DFT results

SCAN0 gives cinnabar (HgS) (P3221) ((11-20) biaxial strain, ε∥ = +1.6%, ε⊥ = 0) a calculated smallest direct gap of 3.315 eV. As measured, unstrained HgS (hexagonal, P3121) has a band gap of 2.0 eV (300 K).
vdW-DF3-opt2 gives KGeSb (P3m1) a formation energy of -0.29 eV/atom.
HSE12s gives GaSc3N3As (P3m1) a calculated smallest direct gap of 0.224 eV.
BEEF-vdW predicts that Cd3ZnS3Te (P3m1) (under biaxial strain of +3% in the (0001) plane) has a volume of 28.5 Å³/atom.
DFT-HSE06 predicts that BaAg2Si2 (I4/mmm) has a volume of 21.8 Å³/atom.
DFT-r2SCAN predicts that hexagonal ZnSe has a volume of 22.7 Å³/atom. Experimentally, it has a volume of 22.39 Å³/atom (diffraction).
GFN1-xTB (tight binding) predicts that ordered Ge0.5Si2.5N4 (F-43m) (under uniaxial strain of +0.8% in the [111] direction) has an energy relative to the unstrained cell of 0.823 meV/atom and a uniaxial stress, positive in tension of 3.566 GPa.
PET-OMat-S+D3(BJ) (machine-learned potential) predicts that Ba3Sc2WO9 (P-3m1) has a bulk modulus of 131 GPa.
DFT-HSE06 gives ScPt2Al3 (P6/mmm) (at the lattice parameters of YPt2Al3) a density of states within about 0.2 eV of the Fermi level of 0.383 states/eV per atom.
DFT-PBEsol predicts that Cu3AlNi2 (P3m1) (at the lattice parameters of Ru3AlNi2) (remark: without LO-TO splitting) has a highest zone-center phonon of 328 cm-1.
PET-OMat-S (machine-learned potential) predicts that Ti8Si5C (I-4) has a lowest optical phonon at the zone centre (negative if imaginary) of 97.43 cm⁻¹.
DFT-PBEsol gives Tl3VO4 (Imm2) (-1.5% uniaxial strain along [100]) a lowest optical phonon at the zone centre (negative if imaginary) of 22.87 cm⁻¹, a mean electronic relative permittivity of 5.838 and a long-wavelength refractive index (mean over directions) of 2.416.
PET-OMat-S (machine-learned potential) predicts that MgCd3Zn3Se7 (R3m) has a volume of 26.7 Å³/atom.
DFT-HSE06 gives AlB2N3 (P-4m2) (under biaxial strain of +1.5% in the (001) plane) a volume of 7.3 Å³/atom.
r²SCAN-L gives Ti4IrPt (P4/mmm) a density of states within about 0.2 eV of the Fermi level of 0.527 states/eV per atom.
BLYP predicts that cubic perovskite SrSiO3 (P = 10 GPa) has a lowest optical phonon at the zone centre (negative if imaginary) of 251.7 cm⁻¹, a mean electronic relative permittivity of 3.845, a long-wavelength refractive index (mean over directions) of 1.961 and a birefringence (extraordinary less ordinary index) of 0.000. As measured, SrSiO3 (monoclinic) at ambient pressure has a refractive index of 1.599 (at 589 nm, smaller of two listed indices).